Relaxed structures from a DFT study of interstitial Cr in PbSe (Fm-3m)

They can include metastable forms and reference structures, such as a clean host or a free molecule. Learned potentials proposed many of the starting structures, and made any amorphous part.

A periodic cell (CrPb27Se27, charge +1, net moment 5 μB), relaxed in HSE06:
55
Lattice="9.2109 0 -9.2109 0 9.2109 -9.2109 9.2109 9.2109 0" pbc="T T T"
Pb 12.24 9.212 -15.392
Se 9.236 9.209 -15.324
Se 12.323 12.304 -15.314
Se 15.367 15.336 -15.316
Cr 13.835 13.838 -13.8
Se 9.275 6.145 -12.256
Pb 9.186 9.214 -12.318
Pb 15.328 9.229 -12.304
Se 9.177 12.277 -12.256
Se 15.365 12.314 -12.269
Se 12.319 15.335 -12.268
Se 12.305 9.15 -12.25
Se 6.179 9.282 -12.244
Pb 6.322 6.342 -12.101
Pb 12.084 12.101 -12.134
Se 9.235 3.073 -9.189
Pb 9.194 6.128 -9.226
Se 12.307 6.145 -9.242
Se 3.1 9.209 -9.187
Pb 6.102 9.213 -9.235
Se 9.242 9.208 -9.182
Pb 12.244 9.198 -9.244
Se 15.384 9.208 -9.184
Se 6.168 12.276 -9.246
Pb 9.187 12.268 -9.234
Se 12.304 12.276 -9.156
Pb 15.332 12.27 -9.241
Pb 12.248 15.344 -9.235
Se 9.233 15.355 -9.191
Se 6.169 6.145 -9.149
Pb 12.089 6.299 -6.331
Pb 6.288 12.098 -6.337
Pb 9.195 3.053 -6.173
Pb 9.177 9.198 -6.176
Pb 15.318 9.196 -6.178
Pb 9.186 15.344 -6.172
Se 6.173 3.048 -6.131
Pb 3.066 3.089 -6.143
Pb 6.096 6.103 -6.133
Se 9.18 6.145 -6.118
Se 3.082 6.164 -6.13
Se 6.174 9.149 -6.12
Se 12.301 9.263 -6.124
Se 9.268 12.276 -6.119
Pb 6.088 3.108 -3.123
Pb 3.077 6.105 -3.113
Pb 9.198 6.146 -3.076
Pb 12.243 9.197 -3.103
Pb 9.181 12.27 -3.089
Se 3.082 3.048 -3.041
Se 6.171 6.176 -3.043
Se 9.241 9.208 -3.041
Pb 3.037 3.054 -0.015
Pb 6.134 6.145 -0.013
Pb 9.178 9.207 -0.032

A periodic cell (CrPb27Se27, net moment 6 μB), relaxed in HSE06:
55
Lattice="9.2109 0 -9.2109 0 9.2109 -9.2109 9.2109 9.2109 0" pbc="T T T"
Se 9.219 9.211 -15.34
Se 12.303 12.3 -15.333
Se 15.36 15.329 -15.332
Cr 13.813 13.87 -13.812
Se 9.286 6.135 -12.286
Pb 9.204 9.203 -12.301
Se 12.289 9.162 -12.269
Pb 15.345 9.215 -12.287
Se 6.155 9.291 -12.267
Se 9.162 12.263 -12.278
Se 15.345 12.31 -12.291
Se 12.301 15.336 -12.272
Pb 9.208 15.356 -12.271
Pb 6.341 6.331 -12.084
Pb 12.102 12.119 -12.112
Se 12.295 6.135 -9.27
Se 6.147 12.26 -9.258
Se 9.217 3.068 -9.206
Pb 9.206 6.137 -9.221
Se 3.084 9.214 -9.202
Pb 6.123 9.203 -9.218
Se 9.224 9.222 -9.201
Pb 12.272 9.2 -9.232
Se 15.361 9.212 -9.204
Pb 9.205 12.28 -9.215
Se 12.284 12.26 -9.155
Pb 15.354 12.271 -9.22
Se 9.22 15.348 -9.203
Pb 6.153 15.354 -9.215
Pb 12.268 15.35 -9.214
Se 6.14 6.133 -9.139
Pb 12.08 6.316 -6.344
Pb 6.307 12.12 -6.316
Pb 9.207 3.054 -6.153
Se 3.059 6.166 -6.151
Pb 3.049 9.205 -6.161
Pb 9.19 9.199 -6.153
Pb 15.334 9.184 -6.156
Pb 9.207 15.349 -6.156
Se 6.162 3.028 -6.148
Pb 3.088 3.108 -6.121
Pb 6.108 6.11 -6.122
Se 9.151 6.131 -6.131
Se 6.152 9.158 -6.135
Se 12.282 9.285 -6.144
Se 9.268 12.258 -6.14
Se 3.062 3.034 -3.051
Pb 6.112 3.108 -3.097
Pb 3.09 6.114 -3.101
Se 9.218 9.215 -3.063
Pb 12.265 9.19 -3.09
Pb 9.202 12.273 -3.07
Se 6.168 6.172 -3.044
Pb 3.061 3.059 -0.004
Pb 9.199 9.2 -0.015

A periodic cell (CrPb27Se27), relaxed in HSE06:
55
Lattice="9.2109 0 -9.2109 0 9.2109 -9.2109 9.2109 9.2109 0" pbc="T T T"
Pb 12.302 12.275 -18.387
Se 9.234 9.19 -15.367
Pb 9.203 12.227 -15.383
Pb 15.32 18.344 -15.352
Se 12.443 12.355 -15.304
Se 15.29 15.196 -15.257
Cr 13.601 14.105 -13.628
Se 15.303 12.408 -12.434
Se 9.277 6.139 -12.32
Pb 9.186 9.19 -12.325
Pb 15.339 9.223 -12.3
Se 6.161 9.277 -12.306
Se 12.302 9.29 -12.27
Se 9.221 12.273 -12.29
Pb 18.368 12.279 -12.31
Se 12.266 15.518 -12.195
Pb 12.11 12.137 -12.137
Pb 6.341 6.276 -12.032
Se 6.157 12.228 -9.303
Se 9.233 3.05 -9.228
Pb 3.077 6.118 -9.183
Pb 9.19 6.122 -9.247
Se 12.338 6.15 -9.213
Se 3.102 9.23 -9.2
Pb 6.129 9.195 -9.207
Se 9.239 9.2 -9.22
Pb 12.292 9.191 -9.216
Se 15.394 9.201 -9.222
Pb 15.368 12.24 -9.207
Pb 9.205 12.261 -9.22
Se 12.3 12.27 -9.226
Pb 6.15 15.318 -9.178
Se 9.25 15.325 -9.225
Pb 9.223 18.387 -9.248
Se 6.147 6.107 -9.124
Pb 12.018 6.231 -6.357
Pb 6.267 12.167 -6.251
Se 6.213 2.94 -6.205
Se 6.172 9.115 -6.161
Pb 3.067 9.207 -6.152
Pb 9.181 9.183 -6.165
Se 9.324 12.226 -6.155
Pb 9.147 15.301 -6.171
Pb 3.085 3.099 -6.113
Pb 6.084 6.079 -6.098
Se 9.15 6.107 -6.132
Se 3.06 6.167 -6.074
Se 12.314 9.229 -6.145
Se 3.082 3.142 -3.076
Pb 6.111 3.116 -3.084
Pb 3.074 6.135 -3.087
Pb 9.166 6.133 -3.108
Se 9.229 9.226 -3.079
Pb 12.284 9.238 -3.123
Se 6.125 6.201 -3.03

A periodic cell (CrPb27Se27, net moment 4 μB), relaxed in HSE06:
55
Lattice="9.2109 0 -9.2109 0 9.2109 -9.2109 9.2109 9.2109 0" pbc="T T T"
Pb 12.252 9.211 -15.376
Pb 9.207 12.259 -15.365
Se 9.22 9.215 -15.343
Se 12.323 12.308 -15.326
Se 15.361 15.309 -15.325
Cr 13.779 13.909 -13.787
Se 9.29 6.144 -12.285
Pb 9.203 9.206 -12.307
Se 12.293 9.183 -12.264
Pb 15.337 9.225 -12.287
Se 6.17 9.289 -12.26
Se 9.169 12.268 -12.272
Se 15.343 12.322 -12.306
Pb 18.399 12.27 -12.287
Se 12.301 15.371 -12.266
Pb 6.346 6.337 -12.081
Pb 12.099 12.114 -12.108
Se 12.309 6.146 -9.266
Se 6.154 12.257 -9.254
Se 9.216 3.064 -9.199
Pb 9.204 6.132 -9.23
Se 3.09 9.222 -9.195
Pb 6.123 9.201 -9.212
Se 9.229 9.216 -9.199
Pb 12.264 9.2 -9.239
Se 15.379 9.215 -9.196
Pb 3.061 12.269 -9.211
Pb 9.199 12.261 -9.214
Se 12.291 12.266 -9.153
Pb 15.351 12.265 -9.227
Pb 6.147 15.349 -9.208
Se 9.228 15.344 -9.205
Pb 12.267 15.342 -9.232
Se 6.154 6.131 -9.145
Pb 12.07 6.314 -6.359
Pb 6.281 12.124 -6.292
Pb 9.177 9.189 -6.167
Pb 15.321 9.168 -6.154
Pb 9.186 15.337 -6.166
Se 6.164 3.019 -6.148
Pb 3.087 3.096 -6.115
Pb 6.099 6.095 -6.116
Se 9.165 6.13 -6.13
Se 3.078 6.162 -6.132
Se 6.16 9.157 -6.133
Se 12.288 9.278 -6.144
Se 9.273 12.254 -6.137
Se 3.073 3.059 -3.057
Pb 6.099 3.111 -3.101
Pb 3.094 6.105 -3.115
Pb 9.211 6.137 -3.076
Se 6.156 6.169 -3.054
Se 9.222 9.222 -3.057
Pb 12.265 9.187 -3.101
Pb 9.197 9.192 -0.024

A periodic cell (CrPb27Se27, charge +3, net moment 5 μB), relaxed in DD-RSH-CAM:
55
Lattice="9.2109 0 -9.2109 0 9.2109 -9.2109 9.2109 9.2109 0" pbc="T T T"
Pb 18.404 18.416 -18.404
Pb 12.245 9.23 -15.372
Pb 9.191 12.228 -15.365
Se 12.311 12.367 -15.39
Se 9.188 9.171 -15.33
Se 15.253 15.172 -15.253
Cr 13.748 13.761 -13.729
Se 9.251 6.152 -12.27
Se 6.168 9.25 -12.258
Pb 9.201 9.216 -12.267
Se 12.293 9.184 -12.276
Pb 15.368 9.242 -12.252
Se 9.213 12.294 -12.255
Se 15.402 12.353 -12.302
Se 12.276 15.411 -12.277
Pb 9.232 15.361 -12.243
Pb 12.041 12.018 -12.061
Pb 6.351 6.357 -12.046
Se 12.28 6.143 -9.25
Se 9.203 3.07 -9.194
Se 6.127 6.124 -9.153
Pb 9.189 6.12 -9.185
Se 3.068 9.185 -9.21
Pb 6.128 9.211 -9.197
Se 9.202 9.175 -9.191
Pb 12.267 9.21 -9.199
Se 15.345 9.172 -9.185
Pb 9.186 12.247 -9.194
Pb 15.352 12.231 -9.205
Se 6.138 12.283 -9.248
Se 12.265 12.285 -9.217
Pb 6.131 15.33 -9.199
Se 9.197 15.334 -9.189
Pb 12.241 15.356 -9.235
Pb 12.046 6.346 -6.348
Pb 6.312 12.009 -6.335
Se 12.264 9.251 -6.152
Se 6.143 3.009 -6.138
Pb 6.101 6.095 -6.112
Se 9.142 6.123 -6.112
Se 3.037 6.159 -6.136
Se 6.127 9.064 -6.116
Pb 9.194 9.209 -6.134
Pb 15.327 9.217 -6.129
Se 9.242 12.282 -6.128
Pb 12.267 12.275 -6.126
Pb 9.191 15.327 -6.14
Pb 3.053 0.016 -3.06
Se 3.104 3.114 -3.1
Pb 6.105 3.068 -3.078
Pb 3.087 6.089 -3.093
Se 9.22 9.19 -3.057
Pb 9.218 12.241 -3.057
Se 6.145 6.157 -3.045
Pb 3.046 3.03 -0.017

A periodic cell (CrPb27Se27, charge +2, net moment 4 μB), relaxed in DD-RSH-CAM:
55
Lattice="9.2109 0 -9.2109 0 9.2109 -9.2109 9.2109 9.2109 0" pbc="T T T"
Se 12.278 12.402 -15.366
Pb 18.384 15.347 -15.379
Se 9.218 9.208 -15.324
Se 15.331 15.262 -15.281
Cr 13.831 13.713 -13.793
Se 9.281 6.146 -12.259
Se 12.312 9.143 -12.265
Pb 9.191 9.197 -12.306
Pb 15.35 9.234 -12.288
Se 12.349 15.284 -12.294
Se 6.181 9.325 -12.243
Se 9.206 12.282 -12.247
Se 15.408 12.435 -12.232
Pb 6.346 6.392 -12.078
Pb 12.034 12.027 -12.08
Se 12.308 6.141 -9.25
Se 9.232 3.081 -9.19
Pb 9.195 6.136 -9.223
Pb 15.352 6.151 -9.208
Se 3.101 9.207 -9.206
Pb 6.113 9.197 -9.23
Se 9.238 9.21 -9.184
Pb 12.247 9.184 -9.24
Se 15.375 9.212 -9.175
Se 6.175 12.28 -9.224
Pb 9.195 12.269 -9.225
Se 12.294 12.277 -9.196
Pb 15.335 12.277 -9.218
Pb 12.249 15.35 -9.249
Se 9.233 15.353 -9.188
Se 6.165 6.145 -9.144
Pb 12.066 6.347 -6.354
Pb 6.339 12.023 -6.388
Pb 9.185 3.054 -6.171
Pb 3.017 9.21 -6.195
Pb 9.179 9.183 -6.171
Pb 15.315 9.181 -6.163
Pb 12.263 12.3 -6.16
Se 6.137 3.037 -6.112
Pb 6.096 6.098 -6.134
Se 9.173 6.142 -6.116
Se 3.062 6.191 -6.148
Se 6.159 9.131 -6.114
Se 12.288 9.296 -6.138
Se 9.234 12.278 -6.129
Se 3.106 3.047 -3.08
Pb 6.102 3.11 -3.112
Pb 3.078 6.102 -3.116
Pb 9.217 6.156 -3.067
Pb 12.256 9.181 -3.106
Pb 9.205 12.277 -3.085
Se 6.182 6.216 -3.029
Se 9.25 9.215 -3.049
Pb 3.038 3.053 -0.027
Pb 9.184 9.205 -0.026

A periodic cell (CrPb27Se27, charge +1, net moment 5 μB), relaxed in DD-RSH-CAM:
55
Lattice="9.2109 0 -9.2109 0 9.2109 -9.2109 9.2109 9.2109 0" pbc="T T T"
Se 9.234 9.209 -15.326
Se 12.305 12.286 -15.332
Se 15.382 15.354 -15.333
Cr 13.835 13.833 -13.801
Se 9.27 6.147 -12.256
Pb 9.187 9.212 -12.316
Se 12.302 9.151 -12.25
Pb 15.334 9.228 -12.299
Se 9.18 12.277 -12.257
Se 15.383 12.295 -12.251
Se 12.303 15.354 -12.252
Se 6.18 9.28 -12.244
Pb 6.323 6.343 -12.1
Pb 12.082 12.099 -12.134
Se 9.233 3.072 -9.19
Pb 12.245 3.051 -9.226
Se 6.168 6.147 -9.154
Pb 9.195 6.127 -9.226
Se 12.305 6.146 -9.238
Se 3.098 9.208 -9.19
Pb 6.104 9.212 -9.234
Se 9.24 9.208 -9.184
Pb 12.248 9.201 -9.24
Se 15.383 9.208 -9.185
Se 6.167 12.276 -9.243
Pb 9.19 12.271 -9.232
Se 12.304 12.276 -9.161
Pb 15.336 12.267 -9.238
Pb 12.246 15.347 -9.236
Se 9.232 15.357 -9.192
Pb 12.085 6.303 -6.335
Pb 6.289 12.097 -6.339
Pb 9.195 3.05 -6.176
Pb 3.028 9.212 -6.182
Pb 9.181 9.2 -6.173
Pb 15.322 9.196 -6.178
Pb 9.185 15.347 -6.174
Pb 3.069 3.089 -6.141
Se 6.168 3.052 -6.127
Pb 6.094 6.1 -6.13
Se 9.184 6.146 -6.12
Se 3.086 6.159 -6.127
Se 6.174 9.15 -6.123
Se 12.297 9.26 -6.128
Se 9.263 12.276 -6.12
Pb 6.085 3.11 -3.126
Pb 3.079 6.102 -3.116
Pb 9.202 6.15 -3.071
Pb 12.244 9.197 -3.099
Pb 9.184 12.267 -3.084
Se 3.087 3.052 -3.046
Se 6.166 6.172 -3.047
Se 9.239 9.208 -3.042
Pb 6.138 6.148 -0.009
Pb 9.179 9.208 -0.031

A periodic cell (CrPb27Se27, net moment 6 μB), relaxed in DD-RSH-CAM:
55
Lattice="9.2109 0 -9.2109 0 9.2109 -9.2109 9.2109 9.2109 0" pbc="T T T"
Se 9.218 9.209 -15.34
Se 12.29 12.289 -15.346
Se 15.371 15.339 -15.344
Cr 13.813 13.865 -13.812
Se 9.285 6.135 -12.285
Pb 9.205 9.205 -12.3
Se 12.289 9.158 -12.27
Pb 15.347 9.217 -12.286
Se 6.156 9.293 -12.267
Se 9.161 12.266 -12.277
Se 15.357 12.299 -12.278
Se 12.29 15.346 -12.261
Pb 9.209 15.358 -12.269
Pb 6.341 6.332 -12.084
Pb 12.103 12.116 -12.113
Se 12.294 6.135 -9.27
Se 6.147 12.263 -9.259
Se 9.217 3.069 -9.206
Pb 9.206 6.136 -9.221
Se 3.084 9.212 -9.203
Pb 6.124 9.205 -9.217
Se 9.224 9.221 -9.201
Pb 12.273 9.201 -9.232
Se 15.36 9.21 -9.205
Pb 9.206 12.28 -9.215
Se 12.284 12.262 -9.155
Pb 15.355 12.267 -9.219
Se 9.219 15.348 -9.204
Pb 6.155 15.355 -9.213
Pb 12.266 15.352 -9.214
Se 6.141 6.133 -9.139
Pb 12.08 6.318 -6.344
Pb 6.306 12.117 -6.314
Pb 9.206 3.051 -6.154
Se 3.059 6.166 -6.15
Pb 3.048 9.207 -6.162
Pb 9.19 9.201 -6.153
Pb 15.336 9.184 -6.158
Pb 9.206 15.351 -6.158
Se 6.161 3.03 -6.147
Pb 3.089 3.109 -6.12
Pb 6.107 6.109 -6.12
Se 9.151 6.13 -6.132
Se 6.152 9.154 -6.135
Se 12.28 9.286 -6.146
Se 9.268 12.261 -6.14
Se 3.063 3.036 -3.052
Pb 6.111 3.108 -3.098
Pb 3.091 6.113 -3.103
Se 9.217 9.213 -3.064
Pb 12.264 9.191 -3.088
Pb 9.203 12.269 -3.068
Se 6.167 6.172 -3.045
Pb 3.06 3.056 -0.005
Pb 9.199 9.202 -0.015

A periodic cell (CrPb27Se27), relaxed in DD-RSH-CAM:
55
Lattice="9.2109 0 -9.2109 0 9.2109 -9.2109 9.2109 9.2109 0" pbc="T T T"
Pb 9.215 12.258 -15.359
Se 15.368 15.271 -15.351
Se 9.211 9.206 -15.342
Se 12.344 12.382 -15.288
Pb 15.319 18.367 -15.348
Cr 13.8 14.093 -13.807
Se 9.296 6.118 -12.306
Pb 9.207 9.205 -12.305
Se 12.287 9.173 -12.274
Pb 15.344 9.225 -12.284
Se 6.145 9.31 -12.271
Se 9.185 12.249 -12.28
Pb 18.401 12.269 -12.282
Se 15.288 12.401 -12.345
Se 12.28 15.316 -12.258
Pb 12.114 12.098 -12.112
Pb 6.411 6.366 -12.009
Se 12.325 6.122 -9.288
Se 9.222 3.062 -9.215
Pb 3.062 6.134 -9.197
Pb 9.212 6.141 -9.22
Se 3.088 9.222 -9.208
Pb 6.127 9.197 -9.206
Se 9.225 9.224 -9.206
Pb 12.284 9.204 -9.232
Se 15.365 9.211 -9.202
Se 6.144 12.242 -9.24
Se 12.283 12.248 -9.175
Pb 3.074 12.268 -9.207
Pb 9.217 12.282 -9.213
Pb 15.361 12.262 -9.226
Pb 6.156 15.341 -9.228
Se 9.226 15.329 -9.212
Pb 9.209 18.398 -9.223
Se 6.129 6.11 -9.125
Pb 12.001 6.334 -6.417
Pb 6.303 12.077 -6.299
Se 6.155 2.976 -6.151
Pb 3.052 9.207 -6.158
Pb 9.22 15.327 -6.159
Pb 3.084 3.105 -6.116
Pb 6.106 6.107 -6.108
Se 9.133 6.108 -6.113
Se 3.067 6.166 -6.136
Se 6.143 9.133 -6.13
Pb 9.185 9.187 -6.148
Se 12.276 9.287 -6.142
Se 9.248 12.233 -6.143
Se 3.07 3.029 -3.066
Pb 6.112 3.117 -3.083
Pb 3.099 6.12 -3.108
Pb 9.187 6.138 -3.069
Se 6.143 6.174 -3.062
Se 9.219 9.223 -3.065
Pb 12.276 9.184 -3.101

A periodic cell (CrPb27Se27, net moment 4 μB), relaxed in DD-RSH-CAM:
55
Lattice="9.2109 0 -9.2109 0 9.2109 -9.2109 9.2109 9.2109 0" pbc="T T T"
Pb 12.261 9.214 -15.371
Pb 9.215 12.259 -15.361
Se 15.372 15.344 -15.353
Pb 15.336 18.388 -15.364
Se 9.216 9.209 -15.344
Se 12.297 12.293 -15.338
Cr 13.811 13.911 -13.813
Se 9.277 6.136 -12.283
Pb 9.21 9.208 -12.297
Se 12.286 9.174 -12.271
Pb 15.349 9.222 -12.284
Se 6.157 9.284 -12.263
Se 9.167 12.262 -12.277
Se 15.342 12.299 -12.291
Pb 18.407 12.265 -12.277
Pb 9.219 15.355 -12.271
Se 12.281 15.355 -12.261
Pb 6.356 6.339 -12.068
Pb 12.11 12.118 -12.114
Se 12.294 6.135 -9.266
Se 6.146 12.259 -9.254
Se 9.216 3.062 -9.209
Pb 9.208 6.133 -9.217
Se 3.081 9.214 -9.206
Pb 6.127 9.207 -9.21
Se 9.22 9.214 -9.203
Pb 12.274 9.203 -9.232
Se 15.363 9.211 -9.205
Pb 3.064 12.264 -9.206
Pb 9.21 12.272 -9.212
Se 12.283 12.259 -9.161
Pb 15.358 12.264 -9.225
Se 9.218 15.343 -9.207
Pb 12.267 15.35 -9.228
Pb 6.154 15.353 -9.204
Se 6.142 6.134 -9.148
Pb 12.062 6.322 -6.361
Pb 6.304 12.119 -6.306
Pb 9.195 15.347 -6.157
Se 6.155 3.036 -6.147
Pb 3.099 3.101 -6.111
Pb 6.102 6.103 -6.109
Se 9.157 6.131 -6.131
Se 3.071 6.159 -6.141
Se 6.151 9.166 -6.137
Pb 9.188 9.2 -6.15
Se 12.275 9.275 -6.149
Se 9.262 12.255 -6.141
Se 3.064 3.045 -3.058
Pb 6.108 3.11 -3.103
Pb 3.102 6.109 -3.11
Se 6.151 6.16 -3.061
Se 9.217 9.214 -3.062
Pb 12.268 9.183 -3.087
Pb 9.202 9.197 -0.011

A periodic cell (CrPb27Se27, charge +3, net moment 5 μB), relaxed in DD-RSH-CAM:
55
Lattice="9.2109 0 -9.2109 0 9.2109 -9.2109 9.2109 9.2109 0" pbc="T T T"
Pb 15.367 15.354 -18.385
Pb 12.244 9.233 -15.363
Pb 9.186 12.247 -15.357
Pb 18.375 15.35 -15.372
Se 9.194 9.184 -15.332
Se 12.228 12.369 -15.314
Se 15.333 15.393 -15.327
Cr 13.882 13.746 -13.88
Se 12.371 15.178 -12.359
Se 9.256 6.127 -12.271
Se 12.285 9.067 -12.272
Pb 9.207 9.214 -12.271
Se 9.153 12.281 -12.264
Pb 9.201 15.33 -12.27
Pb 15.355 9.246 -12.25
Se 6.146 9.253 -12.237
Se 15.314 12.371 -12.223
Pb 12.066 12.014 -12.085
Pb 6.347 6.353 -12.039
Se 12.285 6.128 -9.256
Pb 9.207 0.002 -9.21
Se 9.206 3.07 -9.199
Pb 9.208 6.114 -9.21
Se 3.071 9.166 -9.203
Pb 6.132 9.216 -9.2
Se 9.21 9.171 -9.2
Pb 12.265 9.212 -9.213
Se 15.344 9.188 -9.176
Pb 3.034 12.225 -9.203
Pb 9.204 12.245 -9.212
Se 6.143 12.29 -9.191
Se 12.272 12.281 -9.159
Pb 15.345 12.251 -9.196
Se 9.213 15.337 -9.205
Pb 12.261 15.328 -9.212
Se 6.127 6.152 -9.144
Pb 12.037 6.343 -6.353
Pb 6.347 12.02 -6.362
Pb 6.129 0.008 -6.133
Pb 3.068 3.069 -6.118
Se 6.091 3.108 -6.09
Pb 6.091 6.096 -6.1
Se 9.148 6.148 -6.116
Se 3.061 6.158 -6.142
Se 6.129 9.185 -6.109
Pb 9.197 9.211 -6.136
Se 12.257 9.248 -6.135
Se 9.189 12.285 -6.135
Se 3.053 3.013 -3.055
Pb 6.099 3.074 -3.084
Pb 3.082 6.089 -3.09
Se 6.144 6.162 -3.054
Se 9.213 9.166 -3.057
Pb 12.268 9.213 -3.065
Pb 9.188 12.229 -3.049
